Calculated properties

Compound & Symmetry & Method & Result & measured \\
\hline
PbZrO3 & No. 38 & DFT-PBE & enthalpy of formation -2.48 eV/atom & - \\
In3B5N8 & No. 156 & PBE+D3(BJ) & volume per atom 11.4 A^3/atom & - \\
cubic perovskite BaTiO3 & - & DFT-PBEsol & transverse wave speed cT in a polycrystalline solid 4.341 km s⁻¹; Debye temperature derived from elastic moduli 616.5 K & BaTiO3 (P4mm): transverse speed of sound = 3.16 km/s (ceramic, poled, 90° cut to poling axis) \\
CuScS2 & No. 122 & DFT (LDA) & calculated direct band gap 1.352 eV & CuScS2 (P3m1): smallest direct gap = 2.3 eV (optical absorption) \\